DFT results

## Pt2TiS2Se4, nanosheet
rSCAN results
calculated energy gap: 0.8 eV

## defect chalcopyrite In2CdTe4, neutral indium antisite on the cadmium site, 35-atom cell, from the pure elements
DFT-PBEsol results
remark: doubtful
defect formation energy: 0.7 eV

## intermetallic TiAu2 (I4/mmm, tetragonal)
DFT-PBE results
V/N: 17 A^3/atom
measured: volume = 16.74 Å³/atom (diffraction)

## Ge3C (P-6m2, hexagonal), neutral germanium monovacancy (site 3 of 3), 32-atom cell
DFT-r2SCAN results
average outward displacement of the defect's nearest neighbors: -0.443 angstrom
greatest distance moved by any host atom: 0.467 angstrom

## AgTlSe (Pnma), (010) surface, 7.0 Å film
DFT-PBE results
ionization potential (IP): 4.7 eV

## intermetallic FeCo2 (P-3m1, trigonal), (0001)-oriented surface, 18.5 Å film
DFT-PBE results
mean nearest-neighbour (NN) spacing: 2.496 angstrom
extent of the slab's atomic coordinates along the surface normal: 16.46 angstrom
closest atom–atom distance: 2.480 angstrom

## PbSiCSn (Pmm2, orthorhombic)
PET-OMat-S (machine-learned potential) results
remark: doubtful: it includes the strain energy of another functional's geometry
formation energy: 0.4 eV atom⁻¹

## tin oxide SnO2 (P42/nmc, tetragonal), (100)-oriented surface, 14.4 Å film
DFT (LDA) results
remark: doubtful: it includes the strain energy of another functional's geometry
surface energy: 1.3 J m⁻²

## tin zinc selenide SnZnSe2 (R3m, rhombohedral)
PBE+D3(BJ) results
calculated widest band gap in the vicinity of the Fermi level: 0.467 eV
calculated occupied-unoccupied gap: 0.467 eV

## chalcopyrite InCuSe2, indium-site silicon, 12.5% Si
DFT-r2SCAN results
lattice constant a: 5.789 angstrom
lattice constant c: 11.60 angstrom
average distance from the dopant site to its 4 nearest neighbors: 2.467 angstrom
relative change in mean atomic volume: -1.125 %

## zirconium titanium silicide ZrTiSi4 (Pmmn, orthorhombic), (010)-oriented surface, 7.2 Å film
DFT (LDA) results
mean nearest-neighbour (NN) spacing: 2.471 angstrom
extent of the slab's atomic coordinates along the surface normal: 5.843 angstrom
closest atom–atom distance: 2.346 angstrom

## tantalum tungsten selenide TaWSe4 (C2/m, monoclinic), nanosheet, 2 layers
optB88-vdW results
cleaving energy: 0.4 J m⁻²